GeS, 2D form, strained -0.5% along both in-plane axes | PBE | IP: 5.00 eV
HfMoTi2O8 (C222, no. 21) | PET-OMat-S (machine-learned potential) | frequency of the lowest Γ-point optical mode (negative values denote imaginary frequencies): -97.36 1/cm
anatase-type ZrO2 (I41/amd), +3% uniaxial strain along [001], other dimensions held | GW (G0W0@PBEsol) | theoretical VBM–CBM gap: 5.78 eV; vs experiment: unstrained ZrO2 (phase not stated): band gap = 5.8 eV (indirect)
LaCu2 (P6/mmm, no. 191) | PBEsol | length of lattice vector a: 4.287 Å | unit cell dimension c: 3.749 Å | density: 7.401 g/cm^3 | ⟨dNN⟩: 2.685 Å; vs experiment: a = 4.346, c = 3.807 Å (AlB2 type, X-ray powder diffraction)
L12-ordered Fe3Pd | PBEsol (remark: doubtful) | B0: 196 GPa
CaHgOS (P6_3mc, no. 186), +1.6% isotropic strain within the (0001) plane | SevenNet-0 (machine-learned potential) | strain energy per atom: 3.755 meV per atom | ⟨σ∥⟩ (tension positive): 1.788 GPa
Bi2S3, 2D form, uniaxial strain of +6% parallel to the shortest primitive vector, no Poisson relaxation | PBEsol | conduction-band effective mass: 0.14 m_e
PtIrGe2 (Pmc2_1, no. 26), +1.6% isotropic strain within the (001) plane | PBEsol | theoretical VBM–CBM gap: 0.00 eV
GeBi2Te4, 2D form, uniaxial strain of +1% parallel to the shortest primitive vector | WC (remark: doubtful) | EA: 4.43 eV
Mn2GaSi (Pmn2_1, no. 31), FM state | PBEsol | density of states within about 0.2 eV of the Fermi energy: 0.634 states/eV per atom | spin polarization near EF: -14.79 % | highest spin magnetic moment among all atomic sites: 2.800 μB
ordered PtGe0.5Si0.5 (Pmc2_1, no. 26) | PBEsol | density of states within about 0.2 eV of the Fermi energy: 0.228 states/eV per atom
ZrNbN2 (P-6m2, no. 187) | PBE (remark: doubtful) | heat of formation: -1.41 eV atom⁻¹
Co2PF (R-3m, no. 166), at a pressure of 4 GPa | LDA | theoretical VBM–CBM gap: 0.00 eV
CdSiN2 (R3m), -1% biaxial strain in the (0001) plane | PET-MAD-S 1.6 (machine-learned potential) | cell volume per atom: 11.9 Å³ per atom
K3Sb (P6_3/mmc, no. 194), at a pressure of 4.5 GPa | r²SCAN | cell volume per atom: 34.7 Å³ per atom; vs experiment: K3Sb (P63/mmc) at ambient pressure: volume = 42.02 Å³/atom (diffraction)
schuetteite (Hg3SO6) (P3_121, no. 152), +2.4% isotropic strain within the (0001) plane | PET-OMat-S+D3(BJ) (machine-learned potential) | cell volume per atom: 15.3 Å³ per atom; vs experiment: unstrained Hg3SO6 (P31): volume = 14.37 Å³/atom (diffraction)
Sn (P63/mmc), -0.8% biaxial strain in the (11-20) plane | vdW-DF-cx | cell volume per atom: 35.6 Å³ per atom; vs experiment: unstrained Sn (I41/amd): volume = 27.06 Å³/atom (298 K, diffraction)
Cs6OI4 (R-3c, no. 167) | PBE | C33: 19.03 GPa | C44: 4.81 GPa | ν (Hill average): 0.248 | longitudinal wave speed cL in a polycrystal: 1.967 km/s | isotropic aggregate VS: 1.138 km/s | Debye temperature (elastic): 99.66 K
CaAl2ZrO6 (R32, no. 155) | BLYP (remark: doubtful: it includes the strain energy of another functional's geometry) | heat of formation: -3.24 eV atom⁻¹
Ga5AlN6 (R3, no. 146) | PBEsol | frequency of the lowest Γ-point optical mode (negative values denote imaginary frequencies): 144.3 1/cm
Sr4Cd4Pb3Te3 (Cm, no. 8) | PET-OMAD-S (machine-learned potential) (remark: without LO-TO splitting) | highest Γ-point phonon frequency: 138 1/cm
Zn6SeTe5 (P3m1, no. 156), uniaxial ε_[1-100] = +2%, ε⊥ = 0 | r²SCAN | reciprocal of the direction-averaged inverse hole effective mass: 0.285 m_e
perovskite TlMnF3, uniaxial ε_[001] = +2.25%, ε⊥ = 0 | r²SCAN (remark: doubtful) | reciprocal of the direction-averaged inverse hole effective mass: 3.727 m_e
ordered NaAuTe0.5Se0.5 (P4mm, no. 99), at a pressure of 0.5 GPa | r²SCAN | frequency of the lowest Γ-point optical mode (negative values denote imaginary frequencies): -76.67 1/cm